Q: What does r²SCAN give for Mo2TaW3 (space group No. 8) (-3% uniaxial strain along [010])?
A: The cell volume per atom is 16 A^3/atom.

Q: What does r²SCAN give for SSe5Zn6 (space group No. 8)?
A: The cell volume per atom is 22 A^3/atom.

Q: What does GGA-PBEsol give for antiperovskite Ca3OSn (space group No. 221)?
A: The cell volume per atom is 22 A^3/atom.
As measured, it has a volume of 22.59 Å³/atom (diffraction).

Q: What does PBE+D3 give for ordered GaSe0.5S0.5 (space group No. 186) (-1% uniaxial strain along [1-100])?
A: The cell volume per atom is 24 A^3/atom.

Q: What does optB88-vdW give for ordered W0.5Mo0.5N (space group No. 164) (+1% uniaxial strain along [0001])?
A: The cell volume per atom is 10 A^3/atom.

Q: What does GGA-PBEsol give for WPO5 (space group Pnma)?
A: The cell volume per atom is 14 A^3/atom.
In the lab, WPO5 (Pna21) shows a volume of 13.67 Å³/atom (diffraction).

Task: estimate the PET-OMat-S (machine-learned potential) result for Li4O4V (space group No. 82).
Answer: cell volume per atom 13 A^3/atom

Q: What does MEAM (force field) give for Cu3Pt (space group No. 12) (-1.5% biaxial strain in the (100) plane)?
A: The cell volume per atom is 13 A^3/atom.

Q: What does optB88-vdW give for La2Cl3I3 (space group Amm2) (+0.75% uniaxial strain along [100])?
A: The cell volume per atom is 33 A^3/atom.

Q: What does PET-MAD-S 1.6+D3(BJ) (machine-learned potential) give for tetradymite-type Sb2SeTe2 (-1.5% uniaxial strain along [11-20])?
A: The cell volume per atom is 31 A^3/atom.
As measured, unstrained Sb2SeTe2 (R-3m) has a volume of 30.32 Å³/atom (302 K, diffraction).

Q: What does GGA-PBE give for Sc5N4P (space group C2/m) (-1.5% uniaxial strain along [010])?
A: The cell volume per atom is 13 A^3/atom.

Task: estimate the DFT-LDA result for YRu3Si2 (space group P6/mmm).
Answer: cell volume per atom 16 A^3/atom

Task: estimate the GGA-PBE result for Ti2N2O (space group Cmc21) (-4.5% uniaxial strain along [100]).
Answer: cell volume per atom 17 A^3/atom

Q: What does DFT-LDA give for wurtzite InN (-2.25% biaxial strain in the (10-10) plane)?
A: The cell volume per atom is 15 A^3/atom.
In the lab, unstrained InN (P63mc) shows a volume of 15.39 Å³/atom (diffraction).

Task: estimate the GGA-PBEsol result for SiO2 (space group Fd-3m) (+1.2% uniaxial strain along [111]).
Answer: cell volume per atom 17 A^3/atom
Experimentally, unstrained SiO2 (Fd-3m) has a volume of 15.04 Å³/atom (diffraction).

Q: What does LDA+U give for Al4O5 (space group Cmcm)?
A: The cell volume per atom is 10 A^3/atom.

Task: estimate the GGA-PBEsol result for HgS2TeZn2 (space group No. 156).
Answer: cell volume per atom 24 A^3/atom

Task: estimate the PET-MAD-S 1.6 (machine-learned potential) result for Cl3HgK (space group No. 221) (at 0.5 GPa).
Answer: cell volume per atom 29 A^3/atom

Q: What does PET-OMAD-S (machine-learned potential) give for ordered In0.25Ga0.75As (space group No. 156)?
A: The cell volume per atom is 24 A^3/atom.

Q: What does PBE+D3(BJ) give for MoReS4 (space group No. 187) (at 1.5 GPa)?
A: The cell volume per atom is 17 A^3/atom.

Q: What does revPBE+D3 give for SrSnO3 (space group Imma)?
A: The cell volume per atom is 14 A^3/atom.
In experiments on SrSnO3 (Pnma), the volume is 13.13 Å³/atom (diffraction).

Task: estimate the GGA-PBEsol result for AsNb4P5Ta2 (space group No. 44) (+0.75% biaxial strain in the (001) plane).
Answer: cell volume per atom 16 A^3/atom

Q: What does revPBE+D3(BJ) give for B4 OZn?
A: The cell volume per atom is 12 A^3/atom.
In experiments on it, the volume is 11.90 Å³/atom (298 K, diffraction).

Q: What does GGA-PBE give for Sr2CaCl6 (space group I4/mmm)?
A: The cell volume per atom is 30 A^3/atom.

Task: estimate the RPBE result for ordered Cd0.5Zn0.5O (space group No. 26).
Answer: cell volume per atom 15 A^3/atom

Task: estimate the DFT-LDA result for InLiO2 (space group No. 141) (+1% uniaxial strain along [001]).
Answer: cell volume per atom 11 A^3/atom

Task: estimate the GGA-PBE result for AlO4Ta (space group No. 119).
Answer: cell volume per atom 12 A^3/atom
When AlO4Ta (C2/m) is measured, the volume is 11.73 Å³/atom (diffraction).

Task: estimate the SevenNet-l3i5+D3(BJ) (machine-learned potential) result for ordered Hg0.5Zn0.5S (space group No. 156) (at 6 GPa).
Answer: cell volume per atom 21 A^3/atom

Q: What does PBE+D3(BJ) give for Bi2Te3 (space group No. 166) (+1% biaxial strain in the (0001) plane)?
A: The cell volume per atom is 34 A^3/atom.
As measured, unstrained Bi2Te3 (R-3m) has a volume of 33.95 Å³/atom (diffraction).

Task: estimate the PET-OMat-S (machine-learned potential) result for GaInAsSb (space group Pmm2) (+1% uniaxial strain along [010]).
Answer: cell volume per atom 30 A^3/atom

Q: What does GGA-PBE give for Al3PtRu4Ti2 (space group No. 160)?
A: The cell volume per atom is 14 A^3/atom.

Task: estimate the GGA-PBEsol result for rhodochrosite (CMnO3) (space group No. 167).
Answer: cell volume per atom 10 A^3/atom
In the lab, CMnO3 (R-3c) shows a volume of 10.29 Å³/atom (295 K, diffraction).